compound; symmetry; system; theory; remark; result; experiment
monoclinic Ba(N3)2 (barium diazide); P21/m, no. 11; -; HSE06; -; computed bandgap energy 5.12 eV; -
monoclinic InSb2Se4Br; C2/m, no. 12; after r2SCAN+rVV10 structural relaxation; G₀W₀@PBE; -; computed direct band gap 1.68 eV; band gap = 1.35 eV (UV-vis diffuse reflectance)
monoclinic WO2; P21/c; -; r2SCAN+U; in its own antiferromagnetic order; total magnetic moment per atom 0.00 Bohr magnetons per atom; -
C14 Fe2Sc; P63/mmc, no. 194; -; HSE06; -; "length of lattice vector a 5.139 Å; c 8.268 Å"; a = 4.954, c = 8.104 Å (powder, energy-dispersive XRD at zero pressure)
ErCl3; C2/m; -; r2SCANh; 4f levels left out; computed direct band gap 6.34 eV; -
shcherbinaite (divanadium pentoxide); -; -; rVV10; -; ΔHf -2.44 eV per atom; formation enthalpy = -370.6 kcal/mol (298.15 K)
GaN (gallium mononitride); -; -; r2SCANh; -; ΔHf -0.68 eV per atom; formation enthalpy = -100 kJ/mol
cubic GdB6 (gadolinium hexaboride); Pm-3m, no. 221; -; optB86b-vdW; -; length of lattice vector a 4.106 Å; a = 4.112 Å (diffraction)
orthorhombic Sr(N3)2 (strontium diazide); Fddd, no. 70; -; r²SCAN; -; "length of lattice vector a 6.108 Å; b 11.575 Å; c 11.811 Å"; a = 6.12, b = 11.546, c = 11.826 Å (single crystal, single-crystal X-ray diffraction, on the paper's own axes)
tetragonal WOCl4 (tungsten tetrachloride oxide); I4, no. 79; -; HSE06; -; "length of lattice vector a 9.478 Å; c 3.988 Å"; a = 8.463, c = 3.989 Å (tetragonal, X-ray powder diffraction)
magnesite (MgCO3); R-3c; -; SCAN; -; "c33 167 GPa; c44 61.1 GPa; c66 99.7 GPa"; C33 = 156 GPa (ultrasonic), C44 = 54.8 GPa (ultrasonic), C66 = 93 GPa (Brillouin scattering)
Nb2CAs MAX phase; P63/mmc; -; r2SCAN+D3; -; "c33 384 GPa; c44 180 GPa; c66 119 GPa"; -